Computed values

Within DFT-r2SCAN, ordered CdS0.5Se0.375Te0.125 (P3m1) is found to have a density of 5.187 g/cm³, a mean distance to the nearest neighbour of 2.596 Å, a lattice constant a of 4.285 Å, a lattice constant c of 28.02 Å and a mean distance from the Cd site to its 4 nearest neighbours of 2.628 Å.
AgAlTe2 (Amm2) was studied in PBE+D3, where its volume equals 27.0 Å³/atom. When AgAlTe2 (I-42d) is measured, the volume is 29.31 Å³/atom (diffraction).
Within DFT-PBEsol, Sr2RhO4 (I4/mmm) (at 5 GPa) is found to have a volume of 13.0 Å³/atom.
Within DFT-PBEsol, Ge2HfO8Si (Pmmm) (remark: doubtful: it includes the strain energy of another functional's geometry) is found to have a formation energy of -2.32 eV/atom.
Within PBE+rVV10L, Al2O6PbZr (I-42m) (at a pressure of 15 GPa) is found to have a calculated band gap of 1.63 eV.
HfPdTi (Pnma) (at a pressure of 10 GPa) was studied in MACE-MPA-0 (machine-learned potential), where its volume equals 17.1 Å³/atom.
Within optB86b-vdW, HfMo2N3 (C2/m) (remark: doubtful: it includes the strain energy of another functional's geometry) is found to have a formation energy of -0.95 eV/atom.
Within DFT (LDA), YGaInN3 (P3m1) (on the lattice of YScInN3) is found to have an electron effective mass of 0.13 m_e.
rhombohedral BaTiO3 (R3m) was studied in r²SCANh, where its calculated band gap equals 3.51 eV. Experimentally, BaTiO3 (perovskite) has a band gap of 3.2 eV (approximate, undoped).
PdSi2Ti (Pmn21) was studied in DFT-PBE, where its density of states within about 0.2 eV of the Fermi level equals 0.420 states/eV per atom.
Within DFT-PBE, AlGaInScSe6 (Cm) (remark: doubtful) is found to have a hole mass (harmonic mean over directions) of 0.649 m_e.
Within GW (G₀W₀@LDA), hexagonal diamond Si (P63/mmc) is found to have a calculated smallest direct gap of 1.559 eV. As measured, Si (Fd-3m) has a smallest direct gap of 3.4 eV (298 K, at Γ).
hcp Co (P63/mmc) (hexagonal close-packed starting structure) was studied in RPBE (remark: doubtful), where its mean Fermi velocity equals 3.406 10⁵ m/s.
Hf9MoCr3Mn (P63/mmc) was studied in DFT-PBE, where its formation energy equals -0.01 eV/atom.
wurtzite InSb (P63mc) was studied in r²SCAN+SOC, where its volume equals 35.3 Å³/atom. In experiments on InSb (F-43m), the volume is 33.98 Å³/atom (diffraction).
Within DFT-r2SCAN, Hf2SSe3 (P-3m1) (P-3m1 order with 12% unlike pairs) is found to have a calculated band gap of 0.55 eV. In the lab, Hf2SSe3 (alloy, P-3m1) shows a band gap of 1.35 eV (300 K, optical absorption edge).
Mg6SSe5 (R3) was studied in PBE0, where its calculated smallest direct gap equals 4.435 eV.
Cu2Zn (I4/mmm) (-1% isotropic strain within the (001) plane) was studied in DFT-PBE, where its lattice constant a equals 2.909 Å, its lattice constant c equals 8.992 Å, its density equals 8.402 g/cm³, its mean distance to the nearest neighbour equals 2.536 Å, its shortest distance from Zn to its first shell of neighbours equals 2.554 Å and its longest distance from Zn to its first shell of neighbours equals 2.554 Å.
Within PBE0@PBE, GeKLi3O4 (P-1) (-1.5% (001) biaxial strain, out-of-plane dimension fixed) is found to have a calculated smallest direct gap of 6.347 eV.
Within DFT-r2SCAN, a sheet of GeO is found to have an electron affinity of 3.20 eV.
ordered Mg0.2Zn0.8Se0.6Te0.4 (R3m) was studied in PW91, where its formation energy equals -0.66 eV/atom.
Within DFT-PBEsol, HgSe3Zn2 (Immm) (at a pressure of 5 GPa) is found to have a lattice constant a of 3.734 Å, a lattice constant b of 5.308 Å, a lattice constant c of 11.39 Å, a density of 8.356 g/cm³, a mean distance to the nearest neighbour of 2.584 Å and a shortest distance from Se to its first shell of neighbours of 2.549 Å.
Within DFT-r2SCAN, Al3BGa5N12Sc3 (P31m) is found to have a lattice constant a of 5.518 Å, a lattice constant c of 10.31 Å, a density of 4.540 g/cm³, a mean distance to the nearest neighbour of 1.874 Å, a shortest distance from Ga to its first shell of neighbours of 1.909 Å and a longest distance from Ga to its first shell of neighbours of 2.048 Å.
Within MACE-MPA-0 (machine-learned potential), ordered ZnS0.5Se0.25Te0.25 (P3m1) is found to have a volume of 23.3 Å³/atom.